Calculated properties

Compound & Space group & Case & Functional & Volume [A^3/atom] & experiment \\
\hline
lithium lanthanum lead phosphide (LiLaPbP2) & Pmmm, #47 & -0.75% (001) biaxial strain & vdW-DF-cx & 22 & - \\
Mo2S3Te & P-6m2, #187 & +2% (0001) biaxial strain & PBE+D3(BJ) & 19 & - \\
Sn2Pt2S7Se & Cm, #8 & -2% [010] uniaxial strain & PBE & 23 & - \\
Cu2CdSnTe4 & I-42m & - & SevenNet-0 (machine-learned potential) & 31 & - \\
rubidium bromide (RbBr) & Pm-3m, #221 & +1% (001) biaxial strain & PBEsol+D3(BJ) & 32 & unstrained RbBr (Fm-3m): volume 40.65 Å³/atom (diffraction) \\
SrPSe3 & P21/c & -1.5% biaxial strain in the (001) plane & PBE & 27 & unstrained SrPSe3 (P21/c): volume 26.68 Å³/atom (diffraction) \\
BaAlGeH & P3m1 & - & PBE & 22 & volume 21.32 Å³/atom (300 K, diffraction) \\
chromium aluminum germanide (Cr4Al13Ge4) & F-43m, #216 & - & PBE & 16 & - \\
tungsten tin selenide (WSnSe4) & P-6m2, #187 & - & rev-vdW-DF2 & 23 & - \\
LaAgV2O6 & P4/mmm & at 8 GPa & PBE & 11 & - \\
GdFeGe2O7 & Cmme, #67 & - & PBE+U & 12 & - \\
gallium aluminum antimonide (Ga5AlSb6) & P3m1, #156 & - & AM05 & 29 & - \\
alpha′-Ag3In & Pm-3m & +0.8% biaxial strain in the (111) plane & PBE & 19 & unstrained Ag3In (Pm-3m): volume 17.79 Å³/atom (diffraction) \\
face-centered cubic Ru & - & - & PBE & 14 & Ru (P63/mmc): volume 13.55 Å³/atom (diffraction) \\
fcc Cu & - & +1% (001) biaxial strain & GFN1-xTB (tight binding) & 14 & unstrained Cu (Fm-3m): volume 11.83 Å³/atom (diffraction) \\
Ca2OF2 & Cmmm & at 1.5 GPa & PBE+D3 & 14 & - \\